{"compound": "SiH₃BrClF", "space_group": "Pnma, no. 62", "method": "r2SCAN+D3(BJ)", "volume [Å³/atom]": 18.2}
{"compound": "BiNbO₄", "space_group": "Cmc2₁, no. 36", "system": "-1% uniaxial strain along [100]", "method": "PBEsol", "volume [Å³/atom]": 13.7, "measured": "unstrained BiNbO4 (P-1): volume 13.55 Å³/atom (diffraction)"}
{"compound": "Zr₂Ir₃CuSi₄", "space_group": "P4̄m2, no. 115", "system": "+3% biaxial strain in the (001) plane", "method": "HSE06", "density of states within about 0.2 eV of the Fermi level [states/eV per atom]": 0.387, "mean in-plane stress, positive in tension [GPa]": 4.698}
{"compound": "ZrNbSn₂Te₈", "space_group": "Pm, no. 6", "method": "MS0", "remark": "doubtful: the average over energy may be far from the value at the Fermi level itself, and can even change the other way", "density of states within about 0.4 eV of the Fermi level [states/eV per atom]": 0.430}
{"compound": "Na₅NpO₆", "space_group": "C2/m, no. 12", "system": "+0.75% biaxial strain in the (100) plane", "method": "PBEsol", "volume [Å³/atom]": 13.1, "measured": "unstrained Na5NpO6 (C2/m): volume 13.07 Å³/atom (298 K, diffraction)"}
{"compound": "UPd₅Al₂", "space_group": "I4/mmm, no. 139", "system": "+2.25% biaxial strain in the (110) plane, other dimensions held", "method": "PBEsol", "net magnetic moment [μB/atom]": 0.28}
{"compound": "Pt₅Au₃", "space_group": "R3̄m, no. 166", "method": "SevenNet-0 (machine-learned potential)", "volume [Å³/atom]": 16.6}
{"compound": "Al₇PAs₂Sb₄", "space_group": "R3m, no. 160", "method": "PET-OMAD-S (machine-learned potential)", "elastic constant C44 [GPa]": 26.74, "Poisson's ratio (Hill average)": 0.282, "Vickers hardness (empirical estimate) [GPa]": 4.455, "longitudinal speed of sound in a polycrystal [km/s]": 4.980, "transverse speed of sound in a polycrystal [km/s]": 2.744, "elastic Debye temperature [K]": 307.6}
{"compound": "Hf₃Co₂Pt₂Si₅", "space_group": "Pmm2, no. 25", "method": "OFR2", "density of states within about 0.4 eV of the Fermi level [states/eV per atom]": 0.480}
{"compound": "Ge₃SSe₃Te₂", "space_group": "P3m1, no. 156", "system": "-2.4% biaxial strain in the (0001) plane", "method": "r2SCAN+rVV10", "density of states within about 0.2 eV of the Fermi level [states/eV per atom]": 0.486}
{"compound": "Cd₃MgS₂Te₂", "space_group": "R3m, no. 160", "method": "HSE06", "volume [Å³/atom]": 29.6}
{"compound": "Co₂Pd₃Ni₃", "space_group": "Pmmm, no. 47", "method": "HISS", "remark": "doubtful: the cell isn't fully relaxed", "volume [Å³/atom]": 13.7}
{"compound": "Mg3Hg2S4Te", "space_group": "Imm2", "method": "PET-OMat-S (machine-learned potential)", "remark": "without LO-TO splitting", "highest zone-center phonon frequency [cm-1]": 336}
{"compound": "cubic SrVO₃", "system": "+2.25% shear strain between [110] and [001]", "method": "HSE06", "remark": "doubtful", "calculated band gap [eV]": 0.25}
{"compound": "ScTi₅N₆", "space_group": "C2/m, no. 12", "method": "PET-MAD-S 1.6 (machine-learned potential)", "remark": "without LO-TO splitting", "highest zone-center phonon frequency [cm-1]": 592}
{"compound": "MgVI₄", "space_group": "C2/m, no. 12", "system": "spins up-up-down", "method": "LDA", "net magnetic moment [μB/atom]": 0.17}